Formula  Space group  Functional  Remark  Result  experiment
C16H8N2  P-1  rVV10  doubtful: the cell isn't fully relaxed  volume 10.1 Å³/atom  volume = 10.38 Å³/atom (103 K, diffraction)
monoclinic Pb3Sn2STe4  C2/m, #12  r2SCAN  -  formation energy -0.42 eV/atom  -